First-principles data

CsCl-type AuZn, external pressure of 8 GPa by DFT-PBEsol => lattice parameter a 3.078 Å, crystallographic density Dx 14.94 g/cm^3, mean nearest-neighbor separation 2.666 Å, minimum first-shell coordination distance d_min of Zn 2.666 Å, longest center-to-vertex distance in the Zn coordination polyhedron 2.666 Å, volume strain εV -4.816 %; vs lab value: AuZn (β' cP2, Pm-3m) at ambient pressure: a = 3.15 Å
LiSbO2 [P3m1, No. 156] by PBE+D3(BJ) => lattice parameter a 3.833 Å, cell length c 4.653 Å, crystallographic density Dx 4.507 g/cm^3, mean nearest-neighbor separation 2.098 Å, minimum first-shell coordination distance d_min of Sb 1.974 Å, longest center-to-vertex distance in the Sb coordination polyhedron 1.974 Å
PdAu [R-3m], +0.75% biaxial strain in the (10-10) plane by DFT-PBEsol => lattice parameter a 2.817 Å, cell length c 13.88 Å, crystallographic density Dx 15.72 g/cm^3, mean nearest-neighbor separation 2.817 Å, minimum first-shell coordination distance d_min of Au 2.817 Å, longest center-to-vertex distance in the Au coordination polyhedron 2.851 Å
alpha-Ca, external pressure of 8 GPa by DFT-PBE => lattice parameter a 5.014 Å, crystallographic density Dx 2.112 g/cm^3, mean nearest-neighbor separation 3.546 Å, minimum first-shell coordination distance d_min of Ca 3.546 Å, longest center-to-vertex distance in the Ca coordination polyhedron 3.546 Å, volume strain εV -25.25 %; vs lab value: Ca (ccp, Fm-3m) at ambient pressure: a = 5.588 Å (298 K, average of several determinations); Ca (cubic, Fm-3m) at ambient pressure: density 1.54 g/cm³
NaSb [P21/c, No. 14] by DFT (r2SCAN) => lattice parameter a 6.791 Å, b 6.336 Å, cell length c 12.48 Å, crystallographic density Dx 4.029 g/cm^3, mean nearest-neighbor separation 3.048 Å, lattice angle β of the conventional cell 117.3 deg; vs lab value: a = 6.8, b = 6.34, c = 12.48 Å (experimental cell quoted from Crystal Structures 1, on the paper's own axes), density 4.03 g/cm³ (monoclinic, calculated from crystal structure)
ReCrO4 [Immm, No. 71], +2.25% uniaxial strain parallel to [001] by DFT-PBE => lattice parameter a 5.616 Å, b 6.571 Å, cell length c 6.958 Å, crystallographic density Dx 7.818 g/cm^3, mean nearest-neighbor separation 1.942 Å, minimum first-shell coordination distance d_min of Cr 1.913 Å
PbGePAs [R3m, No. 160] by rev-vdW-DF2 => lattice parameter a 3.949 Å, cell length c 26.31 Å, crystallographic density Dx 5.408 g/cm^3, mean nearest-neighbor separation 2.456 Å
NiSi2 [Fm-3m] by DFT-PBE => lattice parameter a 5.443 Å, crystallographic density Dx 4.731 g/cm^3, mean nearest-neighbor separation 2.357 Å, minimum distance from Ni to any other atom 2.357 Å; vs lab value: a = 5.406 Å (cubic Fm-3m, diffraction), density 4.828 g/cm³ (X-ray)
MgZnO2 [P-6m2, No. 187] by DFT-PBEsol => lattice parameter a 3.476 Å, cell length c 4.277 Å, crystallographic density Dx 4.514 g/cm^3, mean nearest-neighbor separation 2.007 Å, minimum first-shell coordination distance d_min of O 2.007 Å, longest center-to-vertex distance in the O coordination polyhedron 2.138 Å
Ru2Rh3CoAl6 [Pmmm], -3% uniaxial strain along [001] by DFT-PBE => lattice parameter a 3.028 Å, b 4.230 Å, cell length c 12.22 Å, crystallographic density Dx 7.761 g/cm^3, mean nearest-neighbor separation 2.521 Å, minimum first-shell coordination distance d_min of Rh 2.481 Å
Ni4Si3Ge [Pm, No. 6], biaxial ε∥ = -2.4%, (010) plane by DFT-PBEsol => lattice parameter a 5.056 Å, b 3.465 Å, cell length c 5.450 Å, crystallographic density Dx 6.810 g/cm^3, mean nearest-neighbor separation 2.270 Å, minimum first-shell coordination distance d_min of Ge 2.313 Å
InAlN2 [P3m1, No. 156] by DFT-PBEsol => lattice parameter a 3.307 Å, cell length c 5.449 Å, crystallographic density Dx 5.463 g/cm^3, mean nearest-neighbor separation 1.953 Å, minimum first-shell coordination distance d_min of In 2.095 Å, longest center-to-vertex distance in the In coordination polyhedron 2.177 Å
Co2GaSn [P4/mmm, No. 123], external pressure of 6 GPa by DFT-PBE => lattice parameter a 2.995 Å, cell length c 5.963 Å, crystallographic density Dx 9.507 g/cm^3, mean nearest-neighbor separation 2.561 Å, minimum first-shell coordination distance d_min of Sn 2.653 Å, longest center-to-vertex distance in the Sn coordination polyhedron 2.995 Å
HfTi3N2 [Amm2, No. 38] by DFT-PBEsol => lattice parameter a 3.065 Å, b 6.950 Å, cell length c 7.210 Å, crystallographic density Dx 7.570 g/cm^3, mean nearest-neighbor separation 2.089 Å, minimum first-shell coordination distance d_min of N 2.069 Å
α-NaS [P-62m] by DFT-PBE => lattice parameter a 7.671 Å, cell length c 5.383 Å, crystallographic density Dx 1.999 g/cm^3, mean nearest-neighbor separation 2.523 Å, minimum distance from Na to any other atom 2.860 Å; vs lab value: a = 7.629, c = 5.394 Å (X-ray rotation and powder photographs), density 2.01 g/cm³ (α, Na2O2 type)
Ag5CuSn2 [Pm, No. 6], biaxial ε∥ = +3%, (001) plane by DFT-PBE => lattice parameter a 5.288 Å, b 4.939 Å, cell length c 5.841 Å, crystallographic density Dx 9.148 g/cm^3, mean nearest-neighbor separation 2.889 Å, minimum first-shell coordination distance d_min of Ag 2.871 Å
TaNbB2 [Amm2, No. 38], +3% uniaxial strain parallel to [100] by DFT-PBEsol => lattice parameter a 3.243 Å, b 3.240 Å, cell length c 8.629 Å, crystallographic density Dx 10.82 g/cm^3, mean nearest-neighbor separation 2.169 Å, minimum first-shell coordination distance d_min of Ta 2.405 Å
AlBN2 [P-4m2, No. 115] by DFT (LDA) => lattice parameter a 2.777 Å, cell length c 4.102 Å, crystallographic density Dx 3.456 g/cm^3, mean nearest-neighbor separation 1.681 Å, minimum first-shell coordination distance d_min of Al 1.831 Å, longest center-to-vertex distance in the Al coordination polyhedron 1.831 Å
gray tin (Sn), -1.5% uniaxial strain parallel to [111] by DFT-PBEsol => lattice parameter a 6.508 Å, crystallographic density Dx 5.724 g/cm^3, mean nearest-neighbor separation 2.809 Å, minimum first-shell coordination distance d_min of Sn 2.809 Å, longest center-to-vertex distance in the Sn coordination polyhedron 2.821 Å, mean ε_trans 0.399 %; vs lab value: unstrained Sn (cubic (FCC lattice), Fd-3m): a = 6.491 Å; unstrained Sn (grey tin, Fd-3m): density 5.75 g/cm³ (293 K)
PbSnTe2 [P4/mmm, No. 123], +0.8% uniaxial strain parallel to [001] by DFT (r2SCAN) => lattice parameter a 4.565 Å, cell length c 6.510 Å, crystallographic density Dx 7.112 g/cm^3, mean nearest-neighbor separation 3.228 Å, minimum first-shell coordination distance d_min of Pb 3.228 Å, longest center-to-vertex distance in the Pb coordination polyhedron 3.255 Å
GdPdPb2 [Cmcm] by PBE+U => lattice parameter a 4.255 Å, b 19.45 Å, cell length c 10.15 Å
Ge2SbGaTe5 [P3m1, No. 156], biaxial ε∥ = +1.5%, (0001) plane by rev-vdW-DF2 => lattice parameter a 4.258 Å, cell length c 16.47 Å, crystallographic density Dx 6.259 g/cm^3, mean nearest-neighbor separation 2.943 Å, minimum first-shell coordination distance d_min of Ga 2.804 Å, longest center-to-vertex distance in the Ga coordination polyhedron 3.102 Å
PtTe [R-3m, No. 166] by PBE+D3(BJ) => lattice parameter a 3.965 Å, cell length c 19.67 Å, crystallographic density Dx 12.00 g/cm^3, mean nearest-neighbor separation 2.605 Å, minimum first-shell coordination distance d_min of Te 2.605 Å, longest center-to-vertex distance in the Te coordination polyhedron 2.605 Å; vs lab value: a = 3.963, c = 19.983 Å (ZrCl type, monoclinic structure described in idealised rhombohedral symmetry, hexagonal axes)
AgCuS2 [P21/c, No. 14], biaxial ε∥ = -1.2%, (001) plane by DFT-PBE => lattice parameter a 5.510 Å, b 4.707 Å, cell length c 6.177 Å, crystallographic density Dx 4.978 g/cm^3, mean nearest-neighbor separation 2.323 Å, minimum first-shell coordination distance d_min of Ag 2.451 Å
LiAgTaNbO6 [R3, No. 146] by DFT-PBEsol => lattice parameter a 5.335 Å, cell length c 13.88 Å, crystallographic density Dx 7.060 g/cm^3, mean nearest-neighbor separation 1.978 Å, minimum first-shell coordination distance d_min of Li 2.170 Å, longest center-to-vertex distance in the Li coordination polyhedron 2.244 Å
Sr3P4 [Fdd2, No. 43] by DFT-PBEsol => lattice parameter a 14.15 Å, b 17.21 Å, cell length c 5.793 Å, crystallographic density Dx 3.641 g/cm^3, mean nearest-neighbor separation 2.576 Å, minimum first-shell coordination distance d_min of P 2.232 Å; vs lab value: a = 14.3, b = 17.372, c = 5.839 Å (diffraction, on the paper's own axes)
FeAl2B6 [R-3m] by DFT-PBE => lattice parameter a 5.159 Å, cell length c 9.609 Å, crystallographic density Dx 3.929 g/cm^3, mean nearest-neighbor separation 1.918 Å
Sb2TiAlO6 [I4/m], at 12 GPa by DFT (LDA) => lattice parameter a 5.173 Å, cell length c 7.644 Å, crystallographic density Dx 6.727 g/cm^3, mean nearest-neighbor separation 1.963 Å
NaLiO8Cl2 [Amm2, No. 38], biaxial ε∥ = +2.4%, (100) plane by DFT-PBE (remark: doubtful) => lattice parameter a 6.905 Å, cell length c 7.087 Å, longest center-to-vertex distance in the Li coordination polyhedron 2.389 Å
Mg5In [P-62m, No. 189], biaxial ε∥ = +1.6%, (0001) plane by DFT-PBE => lattice parameter a 5.645 Å, cell length c 5.086 Å, crystallographic density Dx 2.796 g/cm^3, mean nearest-neighbor separation 3.163 Å, minimum first-shell coordination distance d_min of In 3.163 Å, longest center-to-vertex distance in the In coordination polyhedron 3.259 Å
Cd2SSe [P3m1, No. 156], external pressure of 1 GPa by DFT-PBEsol => lattice parameter a 4.191 Å, cell length c 6.846 Å, crystallographic density Dx 5.354 g/cm^3, mean nearest-neighbor separation 2.540 Å, minimum first-shell coordination distance d_min of Se 2.600 Å, longest center-to-vertex distance in the Se coordination polyhedron 2.627 Å
YScIn2Al2N6 [P3m1, No. 156], +0.5% uniaxial strain parallel to [0001] by DFT-PBEsol => lattice parameter a 3.173 Å, cell length c 15.48 Å, crystallographic density Dx 6.168 g/cm^3, mean nearest-neighbor separation 2.205 Å, minimum first-shell coordination distance d_min of Y 2.324 Å, longest center-to-vertex distance in the Y coordination polyhedron 2.331 Å